First-principles data

r2SCAN+rVV10 predicts that a (010)-oriented ClIn surface (Cmcm) has a surface energy per unit area of 0.2 J m⁻².

r2SCAN predicts that BaSiP2 (I-42d) has a volumetric mass density of 3.82 g/cm3 and a cohesion energy of 4.21 eV/atom.

r2SCAN gives a (221)-oriented La3OPb surface (Pm-3m) a surface energy per unit area of 0.9 J m⁻².

r2SCAN gives InLu2Ni2 (Cmmm) a volumetric mass density of 10.16 g/cm3, a formation energy ΔE_cp relative to the most competing phases of -28 meV atom⁻¹, a cohesion energy of 4.63 eV/atom and a D(E_F) of 0.48 per eV per atom.

VASP (PBEsol with hybrid band edges) predicts that Na-doped SnS (10^18.6 cm⁻³) grown at 350 °C with an anion share of 1 has a log10 of the hole concentration in cm⁻³ of 18.77 and a chemical-potential supersaturation of -0.319 eV.

r2SCAN predicts that Sn in Si(001) at +1% strain under Br at Δμ = 0 eV has a clearing chemical potential of -1.09 eV and a separation from the nearest phase boundary of 1.1 eV.

r2SCAN predicts that a (10-13)-oriented BeNdSi surface (P63/mmc) has a surface energy per unit area of 1.6 J m⁻².

r2SCAN gives rock-salt NSc a V/N of 11 Å³ per atom. Measurements on NSc (Fm-3m) find a volume of 11.46 Å³/atom (diffraction).

r2SCAN+rVV10 gives the (001) surface of Ge3O5F2 (Immm) an ionisation energy of 9.8 eV.

VASP (mBJ) predicts that a 1.4-micron Al4AsSb3 layer with 2.2E16/cm³ doping has a V_BR of 42.4 V, a threshold for impact ionisation by electrons of 2.79 eV and an electron drift velocity at the breakdown field of 0.541 10⁷ cm/s.

r2SCAN gives AsVZr (I4/mmm) a net spin moment of 0.0 μ_B/atom.

r2SCAN+rVV10 gives a (101)-oriented I4MgPb surface (P2/m) a surface energy per unit area of 0.2 J m⁻².